* CdZnO2 in R3m, neutral Zn monovacancy (site 2 of 2), 32-atom host supercell: r2SCAN total magnetic moment per cell 2 Bohr magnetons, maximum local spin moment 0.458 Bohr magnetons
* ZrGe2Si3N8 in Imm2, neutral Zr-on-Ge antisite, 28-atom cell, from the pure elements: HSE06 (remark: doubtful: it includes the strain energy of another functional's geometry) defect formation enthalpy ΔH_f -2.47 eV
* Cu7Zn2, (10-10) film, about 12 Å thick: HISS calculated E_gap 0.00 eV
* IrPtGe2(010) in P21/m, 3.7-Å-thick slab: HISS calculated E_gap 0.00 eV
* RuCoNi(100) in C2/m, 10.5-Å-thick slab: HSE06 DOS within ~0.2 eV of E_F 0.349 states/eV per atom, spin polarisation near the Fermi level -12.69 %, maximum local spin moment 2.167 Bohr magnetons
* Ni2PbPtO6 in R3: PBEsol DOS within ~0.4 eV of E_F 0.404 states/eV per atom, spin polarisation near the Fermi level -28.87 %, maximum local spin moment 1.239 Bohr magnetons
* NiIn2GeO6 in R3, Al atom occupying a Ge lattice site, on 1 of 4 sublattice sites: r2SCAN calculated largest eigenvalue gap in the neighborhood of the Fermi level 1.718 eV, calculated energy separation between the highest filled and lowest empty states 0.000 eV
* Co2ZnSn4 in R-3m: rev-vdW-DF2 (remark: doubtful: it includes the strain energy of another functional's geometry) E_f -0.09 eV per atom
* LaCN2F in Cmcm, (100) surface, 3.8 Å film: LDA electron affinity χ 3.58 eV
* CaLa2Ni2(110) in Cmmm, 12.1-Å-thick slab: MACE-MPA-0 (machine-learned potential) surface formation energy 0.68 J/m^2
* Ra2CaBi2 in Cc, Sr atom occupying a Ra lattice site (5-fold site), on 1 of 12 sublattice sites: HSE06 calculated largest eigenvalue gap in the neighborhood of the Fermi level 0.997 eV, calculated energy separation between the highest filled and lowest empty states 0.997 eV
* MoAl(110) in Fd-3m, 4.4-Å-thick slab: r2SCAN+D3(BJ)-ATM workfunction 4.55 eV
* ZnInGa in C2/m, (001) surface, 11.9 Å film: PBEsol ⟨d_NN⟩ 2.634 Å, slab thickness between the outermost nuclei 10.37 Å, minimum nearest-neighbour distance 2.536 Å
* Cs4Cl3Br in Pm-3m, neutral Cl monovacancy, 32-atom host supercell: PBEsol total magnetic moment per cell 1 Bohr magnetons, maximum local spin moment 0.021 Bohr magnetons
* BiSb2Te3 in P-3m1, P atom occupying a Te lattice site (next to 3 Sb), on 1 of 18 sublattice sites: HSE06+D3(BJ) (remark: doubtful) energy of substitution 0.79 eV
* SnHgS2(11-20) in P-3m1, 10.9-Å-thick slab: r2SCAN surface formation energy 0.36 J/m^2
* B4PAs2Sb in R3m, neutral As monovacancy (site 1 of 2), 32-atom host supercell: PBEsol+SOC total magnetic moment per cell 0.998 Bohr magnetons, largest magnitude of the atomic orbital moment μ_L 0.000 Bohr magnetons
* YMn2Si2(100) in I4/mmm, 5.8-Å-thick slab: HSE06 net magnetic moment μ 1.39 μB/atom
* Ag2WSe4, Ta substituting for W in a sheet, 1 in 4: rev-vdW-DF2 workfunction 5.64 eV
* Hf5Co4Zn in P4/mmm: r2SCAN net magnetic moment μ 0.39 μB/atom
* GeI2 in R-3m, 2D slab, 1 ML: HISS calculated minimum direct energy gap 3.473 eV, hole effective mass (harmonic mean over directions) 0.743 m_e [expt.: bulk GeI2 (P-3m1): band gap 2.59 eV (optical measurement)]
* Mo4Rh5Zn in P4/mmm, (110) surface, 7.7 Å film: PET-MAD-S 1.6 (machine-learned potential) surface formation energy 2.81 J/m^2
* Nb2C(10-10) in P-3m1, 13.5-Å-thick slab: LDA DOS within ~0.2 eV of E_F 0.672 states/eV per atom
* HfCuSi2, thin film exposing the (100) face, approx. thickness 7 Å, Ag instead of the outermost Cu: r2SCAN DOS within ~0.2 eV of E_F 0.490 states/eV per atom
* Mg4Pt2Ga3(110) in C2/m, 8.1-Å-thick slab: WC (remark: doubtful: it includes the strain energy of another functional's geometry) surface formation energy 1.25 J/m^2
* TeAsCl, neutral As-on-Te antisite defect in a sheet, 36-atom host supercell: SCAN+rVV10 calculated largest eigenvalue gap in the neighborhood of the Fermi level 1.714 eV, calculated energy separation between the highest filled and lowest empty states 0.000 eV
* Ni3Ti-type ZrPd3(0001), 16.1-Å-thick slab: r2SCAN ⟨d_NN⟩ 2.771 Å, slab thickness between the outermost nuclei 13.85 Å, minimum nearest-neighbour distance 2.738 Å
* Au2CuZn4 in R-3m, (0001) surface, 6.8 Å film: r2SCAN+SOC workfunction 4.05 eV
* MoRhCo2(11-20) in P3m1, 8.0-Å-thick slab: SevenNet-l3i5 (machine-learned potential) surface formation energy 2.02 J/m^2
* K5NaP2 in P3m1: PBEsol (remark: doubtful: the gap is so narrow that the bands may be inverted) hole effective mass (harmonic mean over directions) 1.708 m_e
* monoclinic CsSnCl3 in P21/c, (001) surface, 7.7 Å film: PBEsol IP 5.74 eV [expt.: CsSnCl3 (Pm-3m): ionisation energy 6.44 eV (film, UPS aligned with DFT DOS)]
* MnRh2Al3 in P4/mmm, (101) surface, 11.2 Å film: r2SCAN (remark: doubtful) workfunction 4.09 eV